WPt in #129 was studied in DFT (LDA), where its D_calc equals 20.95 g/cm3, its ⟨dNN⟩ equals 2.696 angstrom, its lattice parameter along the a axis equals 2.719 angstrom, its unit cell dimension c equals 8.126 angstrom and its ⟨d⟩ from the Pt site to its 14 NNs equals 2.924 angstrom.
PtNiCu2 in #12 (biaxially strained by +3% in the (010) plane, cell otherwise fixed) was studied in PET-OMat-S (machine-learned potential), where its strain energy equals 25.95 meV atom⁻¹ and its mean biaxial stress (tension positive) equals 10.21 GPa.
Within DFT-PBE, LaCoAl2 in Cmmm is found to have an atomic volume of 20.4 Å³/atom.
NaTlO in #186 ((0001)-plane biaxial strain: +1%) was studied in DFT-PBEsol, where its electron band mass equals 0.26 m₀.
cubic V4GaS8 was studied in DFT-r2SCAN, where its electronic density of states near the Fermi level (within about 0.4 eV) equals 0.322 states/eV per atom, its spin polarization near the Fermi level equals -30.63 % and its largest on-site spin moment equals 1.310 Bohr magnetons. In experiments on V4GaS8 (R3m), the ordered moment is 0.3 μB (for V, the larger of two sites' moments, at 1.5 K, by neutron diffraction, on a powder).
Within DFT-PBE, PtAu in #74 is found to have an electronic density of states near the Fermi level (within about 0.4 eV) of 0.709 states/eV per atom.
Within EAM (force field), Co3NiCu2 in #8 (-2% [010] uniaxial strain) is found to have an atomic volume of 11.2 Å³/atom.
Within DFT-r2SCAN, PdNiGeSi in #6 (at 9 GPa) is found to have an electronic density of states near the Fermi level (within about 0.4 eV) of 0.253 states/eV per atom.